At the EAM (force field) level, Pd2CoNi (P-6m2, No. 187) shows an incompressibility of 164 GPa.
At the MACE-MPA-0 (machine-learned potential) level, ZrN (P63/mmc, No. 194) shows an incompressibility of 226 GPa. In the lab, ZrN (Fm-3m) shows a bulk modulus of 216 GPa (single crystal, from measured single-crystal elastic constants).
At the SevenNet-l3i5 (machine-learned potential) level, In2GaAlSb4 (Pmm2, No. 25) shows an incompressibility of 36 GPa.
At the MACE-MPA-0 (machine-learned potential) level, NiAl5 (R-3c, No. 167) shows an incompressibility of 96 GPa.
At the PET-OMat-S (machine-learned potential) level, IrPdGe2 (P21) shows an incompressibility of 151 GPa.
At the PBE+D3(BJ) level, RePtS4 (P2/m, No. 10) shows an incompressibility of 62 GPa.
At the PET-OMat-S (machine-learned potential) level, dhcp Al shows an incompressibility of 77 GPa. Measurements on Al (Fm-3m) find a bulk modulus of 75.5 GPa (293 K).
At the PET-OMat-S (machine-learned potential) level, SnGeS2 (Cm, No. 8) shows an incompressibility of 34 GPa.
According to DFT-PBEsol, Al4PAs3 (Pmm2, No. 25) has an incompressibility of 76 GPa.
According to PET-OMat-S (machine-learned potential), Mg5SSe4 (R3m, No. 160) has an incompressibility of 46 GPa.
At the DFT-PBE level, Ge2N2O (C2/m, No. 12) shows an incompressibility of 185 GPa.
At the MACE-MPA-0 (machine-learned potential) level, InAlO3 (Pm-3m) shows an incompressibility of 146 GPa.
At the MACE-MPA-0 (machine-learned potential) level, MnAl2B6 (C2/m, No. 12) shows an incompressibility of 246 GPa.
According to DFT-PBE, Cd2BeS2Se (P3m1, No. 156) has an incompressibility of 55 GPa.
According to PET-MAD-S 1.6 (machine-learned potential), HfTaAlC (P-3m1) has an incompressibility of 151 GPa.
At the TPSS level, Ti (Fm-3m) shows an incompressibility of 117 GPa. When Ti (hexagonal, P63/mmc) is measured, the bulk modulus is 105 GPa.